Compound & Space group & Case & Functional & Remark & Result & lab value \\
\hline
CoPtNi & P3m1 & - & DFT-PBEsol & - & V/N 12 Å³/atom & - \\
ZrTi2PdSi4 & Pm & - & DFT-PBEsol & - & theoretical energy band gap 0.0 eV & - \\
Ge$_{2}$Ni$_{2}$PdRuSi$_{2}$ & Pm, No. 6 & superlattice with a 2 + 2 repeat & DFT-PBE & - & ρ 7.822 g/cc; ⟨d$_{NN}$⟩ 2.379 Å; a 6.223 Å; unit-cell edge length b 3.169 Å; c 11.33 Å; ∠(a, c) of the conventional cell 90.00 degrees & - \\
PbSnSSe & P4/mmm & - & DFT (LDA) & - & E$_{f}$ -0.5 eV per atom & - \\
Sb$_{2}$SnZn & I$\bar{4}$2d, No. 122 & - & DFT-r2SCAN & - & E$_{f}$ -0.1 eV per atom & - \\
HfO$_{4}$Si & P2$_{1}$/c, No. 14 & - & PW91 & - & m$_{e}$* 1.43 m0 & - \\
LiSc & P4/mmm, No. 123 & superlattice with a 3 + 3 repeat & LDA (VWN) & - & density of electronic states g(E) within roughly 0.4 eV on either side of the Fermi level 1.249 states/eV per atom & - \\
chalcopyrite As$_{2}$SnZn & I$\bar{4}$2d, No. 122 & - & DFT-PBEsol & - & V/N 25 Å³/atom & volume = 25.04 Å³/atom (diffraction) \\
MgHgTe2 & P3m1 & - & SevenNet-0+D3(BJ) (machine-learned potential) & - & elastic constant C$_{44}$ 7.91 GPa; highest zone-center phonon frequency of the computed cell 240.3 cm^-1; isotropic Poisson ratio (VRH) 0.398; longitudinal sound speed in the polycrystalline material 2.970 km/s; polycrystalline transverse sound velocity 1.223 km/s; elastic Debye temperature θ$_{D}$ 127.1 K & - \\
TiCrN2 & P4/mmm & 1 + 1 superlattice & vdW-DF-C09 & doubtful: it includes the strain energy of another functional's geometry & E$_{f}$ -1.5 eV per atom & - \\
OTl$_{2}$ & - & nanosheet, parallel bilayer, Tl-on-O stacking & DFT-r2SCAN & - & a 3.529 Å; ⟨d$_{NN}$⟩ 2.541 Å & - \\
AlBN2 & P3m1 & - & DFT-PBEsol & - & E$_{f}$ -1.1 eV per atom & - \\
InSe & - & sheet & DFT (LDA) & - & E$_{f}$ -0.5 eV per atom & - \\
AgAl$_{2}$CuSe$_{4}$ & I$\bar{4}$, No. 82 & superlattice with a 1 + 1 repeat & DFT-PBE & - & E$_{f}$ -0.6 eV per atom & - \\
SSeW & - & nanosheet, parallel bilayer, Se-on-W stacking & LDA+SOC & doubtful & VBM depth below vacuum 5.8 eV & - \\
Y2TaNbO8 & P1 & 2 + 2 superlattice & PW91 & - & m$_{e}$* 2.03 m0 & - \\
ordered In$_{0.5}$Al$_{0.5}$N & P3m1, No. 156 & - & PW91 & - & V/N 13 Å³/atom & - \\
SbScTe$_{3}$ & - & nanosheet, bilayer, one layer rotated by 180°, Te over deeper-lying Te & DFT (LDA) & - & interlayer binding energy of the bilayer 0.268 J/m^2 & - \\
Ba$_{2}$BrF$_{2}$I & P4mm, No. 99 & superlattice with a 1 + 1 repeat & DFT-PBEsol & doubtful & hole eff. mass (directional harmonic avg.) 1.018 m0 & - \\
Ir2Au3 & Immm & - & DFT-PBE & doubtful: it includes the strain energy of another functional's geometry & E$_{f}$ 0.5 eV per atom & - \\
Co$_{3}$FeMoPt$_{3}$ & Pmm2, No. 25 & superlattice with a 2 + 2 repeat & DFT-PBE & - & net spin moment 0.9 Bohr magnetons per atom & - \\
CuMgSn & F$\bar{4}$3m, No. 216 & - & DFT-r2SCAN & - & E$_{f}$ -0.2 eV per atom & - \\
GeNa$_{4}$O$_{6}$Si & Cm, No. 8 & superlattice with a 1 + 1 repeat & PBE+D3 & - & theoretical energy band gap 3.3 eV & - \\
BiInSeTe$_{2}$ & - & nanosheet, parallel bilayer, Te-on-In stacking & DFT (LDA) & doubtful & EA 5.5 eV & - \\
HgN$_{2}$Si & P3m1, No. 156 & - & DFT-PBE & doubtful: it includes the strain energy of another functional's geometry & E$_{f}$ 0.3 eV per atom & - \\
trigonal Ni2 Pd2 S1 Se1 Te2 & P3m1 & 2:2 superlattice & DFT-PBE & - & E$_{f}$ -0.2 eV per atom & - \\
NbWS2Te2 & R3m & 2 + 2 superlattice & PBE+D3(BJ) & - & ρ 7.896 g/cc; ⟨d$_{NN}$⟩ 2.547 Å; a 3.395 Å; c 75.35 Å; mean nearest-neighbour (NN) distance of tungsten for a coordination number of 6 2.583 Å; mean nearest-neighbour (NN) distance of niobium for a coordination number of 6 2.617 Å & - \\
NiRu$_{2}$ & P$\bar{3}$m1, No. 164 & - & DFT-PBEsol & - & V/N 13 Å³/atom & - \\
HfFeNi & Imma & 1 + 1 superlattice & DFT-PBE & - & E$_{f}$ -0.4 eV per atom & - \\
Br$_{2}$Ni & - & nanosheet, bilayer, 180° twist, Br on top of Br & SevenNet-l3i5+D3(BJ) (machine-learned potential) & - & interlayer binding energy of the bilayer 0.178 J/m^2 & - \\
CHf$_{2}$N & P4/mmm, No. 123 & superlattice with a 1 + 1 repeat & DFT-PBEsol & - & density of electronic states g(E) within roughly 0.4 eV on either side of the Fermi level 0.221 states/eV per atom & - \\
BiSbSnTe$_{4}$ & - & nanosheet & DFT (LDA) & doubtful & VBM depth below vacuum 5.2 eV & - \\